First-principles data

## dicobalt nitride (Co2N) (space group Pnnm)
DFT-LDA results
density of states within about 0.2 eV of the Fermi level: 0.855 states/eV per atom

## Ta5Mo2 (space group R-3m)
r²SCAN results
density of states within about 0.2 eV of the Fermi level: 0.934 states/eV per atom

## HfCuCd (space group P4/nmm)
optPBE-vdW results
density of states within about 0.2 eV of the Fermi level: 0.874 states/eV per atom

## WNi3Zn2 (space group P4/mmm)
GGA-PBEsol results
density of states within about 0.2 eV of the Fermi level: 0.529 states/eV per atom
shear modulus (Hill average): 93.65 GPa
Young's modulus (Hill average): 243.2 GPa
elastic constant C11: 353.9 GPa
elastic constant C12: 113.2 GPa
elastic constant C13: 162.9 GPa

## Mn2AlB2 MAB phase (space group Cmmm), -2% uniaxial strain along [100]
HSE results
density of states within about 0.2 eV of the Fermi level: 0.119 states/eV per atom
spin polarisation near the Fermi level: 99.36 %
largest spin moment on one atom: 0.620 μB
energy relative to the unstrained cell: 5.255 meV/atom
uniaxial stress, positive in tension: -9.270 GPa
measured: unstrained Mn2AlB2 (Cmmm): ordered moment = 0.71 μB (for Mn, 1.6 K, neutron powder diffraction)

## ScW2Si2 (space group P4/mbm)
DFT-LDA results
density of states within about 0.2 eV of the Fermi level: 0.569 states/eV per atom

## Nb2Pt (space group I4/mcm), -0.8% biaxial strain in the (001) plane
r²SCAN results
density of states within about 0.2 eV of the Fermi level: 0.872 states/eV per atom
energy relative to the unstrained cell: 3.233 meV/atom
mean in-plane stress, positive in tension: -3.604 GPa

## BaRh2O6 (space group P-31m)
MS1 results
remark: doubtful: the average over energy may be far from the value at the Fermi level itself, and can even change the other way
density of states within about 0.2 eV of the Fermi level: 0.337 states/eV per atom

## LuCoSi (space group P4/nmm)
GGA-PBEsol results
density of states within about 0.2 eV of the Fermi level: 0.759 states/eV per atom

## SrInGa (space group P3m1)
HSE results
remark: doubtful: it relaxed to a cell whose proportions differ from the given one's by over 8%
density of states within about 0.2 eV of the Fermi level: 0.427 states/eV per atom
mean Fermi velocity: 6.046 10⁵ m/s
shear modulus (Hill average): 26.76 GPa
Young's modulus (Hill average): 64.93 GPa
elastic constant C11: 98.93 GPa
elastic constant C12: 25.72 GPa

## PdNi3Si4 (space group Amm2), +2% biaxial strain parallel to (100), zero out-of-plane strain
HSE results
density of states within about 0.2 eV of the Fermi level: 0.205 states/eV per atom

## NbSi4C5 (space group I-4m2)
WC results
density of states within about 0.2 eV of the Fermi level: 0.290 states/eV per atom